First-principles data

Calculations on neutral interstitial Ti (Ti_i) in FeB-type SiTi (space group Pnma) (32-atom cell, Ti-rich) with DFT (r2SCAN) yield a formation enthalpy of 5.56 eV.

Calculations on the (100) surface plane of ordered TaAs0.5P0.5 (space group Imm2) (8.4 Å film) with DFT (PBEsol) yield a surface energy of 2.74 J m⁻².

With PBE+D3, we obtain for the (101) surface plane of CdIn2Se4 (space group I-42m) (15.5 Å film) a valence band maximum below the vacuum level of 5.68 eV.

Calculations on a Sb-for-Se substitution (Sb_Se) in ordered PbS0.5Se0.5 (space group R-3m) (1 in 7) with SevenNet-0 (machine-learned potential) yield a ΔE_sub of 1.39 eV.

With WC, we obtain for a B-for-C substitution (B_C) in CLi2Se3 (space group P6_3/mcm) (25% B) (remark: doubtful) a near-Fermi-level density of states (DOS, window half-width ≈ 0.4 eV) of 0.234 states/eV per atom.

Calculations on Janus PtSSe with DFT (PBE) (remark: doubtful) yield a near-Fermi-level density of states (DOS, window half-width ≈ 0.2 eV) of 0.143 states/eV per atom.

Calculations on the (010) surface plane of ordered Sc0.5Ga0.5N (space group Pmc2_1) (11.8 Å film) with DFT (PBE) yield a calculated minimum direct band gap of 1.810 eV.

With DFT (r2SCAN), we obtain for O5Ta2 (space group Cmmm) a calculated minimum direct band gap of 3.317 eV. When O5Ta2 (Amm2) is measured, the band gap is 4.0 eV (powder, diffuse reflectance).